Simulation summary

HSE run on ordered MoTe1.5Se0.5 in #160 finished: computed E_gap = 1.22 eV
r²SCAN run on KNb6Se8 in #147 finished: volume per atom = 20.9 A^3/atom
r²SCAN run on TlRa2TaO6 in #225 finished: volume per atom = 15.4 A^3/atom
r²SCAN run on CuHgPS4 in #82 finished: volume per atom = 22.0 A^3/atom
GGA-PBE run on ZrCo2Si5 in #65 finished: B_0 = 157 GPa
r²SCAN run on La4N3F3 in #51 finished: density = 6.54 g/cc, cohesion energy = 5.92 eV/atom
r²SCAN+U+rVV10 run on BiMnO3 in #160 finished: density = 8.23 g/cc, energy above the convex hull of competing phases = 36 meV/atom, total density of states (TDOS) at E_F = 0.12 per eV per atom; vs experimental value: BiMnO3 (perovskite): density 8.43 g/cm³ (from unit-cell volume)
r²SCAN run on Na6(C2)(CN2)2 in C2/m finished: enthalpy of formation = -0.35 eV/atom
r²SCAN+rVV10 run on ordered RbMgAs0.5P0.5 in #187 finished: net spin moment = 0.00 μB per atom
r²SCAN run on Y3CHSe2 in R3m finished: enthalpy of formation = -1.51 eV/atom
G0W0@r²SCAN run on SrGe(BO3)2 in R-3 finished: minimum over k of E_c(k) − E_v(k) in r2SCAN-based G0W0 = 8.09 eV, direct QP gap minus fundamental QP gap (G_0W_0 from r2SCAN) = 0.32 eV
r²SCAN run on W4NiP in #124 finished: density = 16.34 g/cc, energy above the convex hull of competing phases = 141 meV/atom, cohesion energy = 6.71 eV/atom, total density of states (TDOS) at E_F = 0.47 per eV per atom
r²SCAN run on Fe4O5 in Cmcm finished: site magnetic moment (max.) = 3.61 μB, saturation magnetization = 0.00 T, min(E_non-FM) − E_FM = -93 meV per magnetic atom
r²SCAN run on MnO2 in I4/m finished: volume per atom = 11.1 A^3/atom; vs experimental value: volume 11.43 Å³/atom (diffraction)
r²SCAN+rVV10 run on demicheleite-(I) (BiSI) finished: computed E_gap = 1.98 eV; vs experimental value: band gap 1.51 eV (powder, diffuse reflectance)
GGA-PBE run on K3SbS3 in R3c finished: computed direct band gap = 2.66 eV
r²SCAN run on Re5MnB2 in #38 finished: volume per atom = 12.1 A^3/atom
GGA-PBE run on ScZrBi in #59 finished: density = 7.96 g/cc, energy above the convex hull of competing phases = 111 meV/atom, cohesion energy = 4.63 eV/atom, total density of states (TDOS) at E_F = 0.78 per eV per atom
r²SCAN+D4 run on Cd(OH)2 in #33 finished: density = 4.89 g/cc, energy above the convex hull of competing phases = 25 meV/atom; vs experimental value: Cd(OH)2 (trigonal, P-3m1): density 4790 kg/m³ (288 K)
HSE run on Ba12Ho7AlO24 in #3 finished: enthalpy of formation = -3.03 eV/atom
r²SCAN run on AmCrB4 in Cmmm finished: B_0 = 182 GPa
r²SCAN+U run on KVF3 in #194 finished: site magnetic moment (max.) = 2.20 μB, saturation magnetization = 0.00 T, min(E_non-FM) − E_FM = -95.8 meV per magnetic atom
HSE run on Rb2NaAu3As2 in #166 finished: computed E_gap = 1.28 eV
r²SCAN+U run on FeSO4 in #82 finished: computed direct band gap = 3.23 eV
r²SCAN+U run on Ni2Mo3O8 in #186 finished: volume per atom = 10.9 A^3/atom
r²SCAN run on Co2VGe in Fm-3m finished: B_0 = 222 GPa
GGA-PBE run on Zr2Ir5AlB2 in #127 finished: volume per atom = 13.9 A^3/atom
r²SCAN run on EuAlSiN3 in #4 finished: site magnetic moment (max.) = 6.75 μB, saturation magnetization = 1.12 T, min(E_non-FM) − E_FM = 4 meV per magnetic atom
r²SCAN run on AuVS2 in R-3m, no spin finished: enthalpy of formation = -0.73 eV/atom
r²SCAN run on MgRu2Sb in #194 finished: density = 8.47 g/cc, energy above the convex hull of competing phases = 232 meV/atom, cohesion energy = 4.25 eV/atom, total density of states (TDOS) at E_F = 0.63 per eV per atom
r²SCAN run on BeCm2TiO6 in #148 finished: volume per atom = 10.7 A^3/atom
PBEsol against the same mixture run on K3Au4 in R-3m, compare: mixture finished: ΔE vs. competing-phase mixture (PBEsol) = 8 meV/atom